orthorhombic ordered SnS₀.₇₅Se₀.₂₅ [Amm2], on the lattice of Pb4S3Se | r²SCAN+rVV10 | average nearest-neighbor distance ⟨d_NN⟩ 2.589 Å | mean distance between the tin site and the 5 closest atoms 2.924 Å
tetragonal Ta₂RhAuCo₂Cd₂ [P4̄m2], +3% biaxial strain in the (110) plane | PET-OMat-S (machine-learned potential) | cell volume per atom 16.5 Å^3/atom
monoclinic La₂CoRu₂Ni [C2/m] | MACE-MPA-0 (machine-learned potential) | G_Hill 20.91 GPa | Hill-averaged Young's modulus 59.07 GPa | Poisson's ratio (Voigt–Reuss–Hill average) 0.412 | polycrystalline longitudinal sound velocity 3.897 km s⁻¹ | transverse sound velocity v_t of the polycrystalline aggregate 1.504 km s⁻¹ | θ_D from elastic constants 194.1 K
monoclinic Fr₃YLu₂S₆ [C2/m], at 4 GPa | DFT-HSE06 | distance from yttrium to the furthest atom in its first coordination sphere 2.724 Å | relative volume variation -7.324 %
trigonal WSi₇C₈ [P3m1] | DFT-r2SCAN | density of states within about 0.4 eV of the Fermi energy 0.116 states/eV per atom
cubic KBaP [F4̄3m], +2.4% biaxial strain in the (110) plane | AK13 | CBM effective mass 1.41 m0
monoclinic Zn₅SnS₅Se [Pm] | PET-OMat-S (machine-learned potential) | frequency of the lowest Γ-point optical mode (negative values denote imaginary frequencies) 43.99 cm^-1
PbMgSn3Se2Te3 [Amm2], -0.5% biaxial strain in the (001) plane | DFT-r2SCAN | distance from tin to the furthest atom in its first coordination sphere 3.564 Å | strain perpendicular to the (001) plane 0.088 %
MgAg2SnTe3Se [Cm] | PET-OMat-S (machine-learned potential) | total energy minus that of the Cm configuration in which 50% of pairs are unlike 0.137 meV per atom
orthorhombic PuIn₂ [Cmmm], +0.75% biaxial strain in the (100) plane | DFT-PBEsol (remark: not the ground state) | magnetic moment per atom 0.00 μB per atom
monoclinic Co₄Ag₃Al [Cm] | DFT (LDA) (remark: doubtful: it includes the strain energy of another functional's geometry) | ΔE_f 0.11 eV/atom
tetragonal Ti₄CoCu [P4/mmm] | DFT-PBEsol | density of states within about 0.2 eV of the Fermi energy 0.652 states/eV per atom | spin polarisation near the Fermi level -0.69 % | largest on-site spin moment 0.350 Bohr magnetons
HfFe2 [Fd-3m], spins parallel | TM | magnetic moment per atom 1.07 μB per atom; vs measured: HfFe2 (Fd-3m): net moment 1.12 μB/atom (at 4.2 K)
monoclinic indium niobate, +1% biaxial strain in the (001) plane | DFT-HSE06 | cell length a 4.896 Å | b 5.848 Å | c-axis length 5.097 Å | ρ 6.186 g/cm³ | average nearest-neighbor distance ⟨d_NN⟩ 1.948 Å | shortest bond length from O to its first coordination sphere 1.877 Å; vs measured: InNbO4 (P2/c): a = 4.843, b = 5.771, c = 5.149 Å (powder X-ray diffraction at ambient conditions, on the paper's own axes)
monoclinic PtPdSe₃S [C2/m], P-1 order with 46% unlike pairs | rev-vdW-DF2 (remark: doubtful: it relaxed to a cell whose proportions differ from the given one's by over 8%) | density of states within about 0.4 eV of the Fermi energy 0.341 states/eV per atom | energy difference ΔE with respect to the Cm ordered configuration -41.78 meV per atom
orthorhombic Y₃In₂N₅ [Immm] | DFT-r2SCAN (remark: without LO-TO splitting) | ω_max(Γ) 587 cm^-1
monoclinic Ag₂CdCl₄ [C2/m] | MACE-MPA-0 (machine-learned potential) | G_Hill 6.92 GPa | Hill-averaged Young's modulus 18.15 GPa | Poisson's ratio (Voigt–Reuss–Hill average) 0.311 | polycrystalline longitudinal sound velocity 2.449 km s⁻¹ | transverse sound velocity v_t of the polycrystalline aggregate 1.283 km s⁻¹ | θ_D from elastic constants 143.3 K
wurtzite zinc(II) selenide, -2.25% uniaxial strain along [1-100] | evGW0@r²SCAN | computed min. direct gap 2.679 eV; vs measured: unstrained ZnSe (wurtzite, P63mc): band gap 2.8 eV (300 K, direct)
cubic LiVRhTl [F4̄3m] | vdW-DF-C09 | bulk modulus 142 GPa
tetragonal La₃Cu₂ [I4/mmm] | DFT-HSE06 | ΔE_f -0.11 eV/atom
monoclinic SmHO₂ [P2₁/m] | DFT-PBEsol | θ_D from elastic constants 387.6 K
hexagonal stannous oxide (SnO) [P6̄2m] | SevenNet-l3i5 (machine-learned potential) | cell volume per atom 16.5 Å^3/atom; vs measured: SnO (P4/nmm): volume 17.48 Å³/atom (diffraction)
monoclinic magnesium metasilicate (MgSiO₃) [P2₁/c] | DFT-HSE06 | computed band-gap energy 6.74 eV; vs measured: MgSiO3 (enstatite, Pbca): band gap 8.8 eV (300 K, normal-incidence specular reflectance)
orthorhombic Mn₂IrCo₂CuAl₂ [I222] | vdW-DF2 | magnetic moment per atom 0.98 μB per atom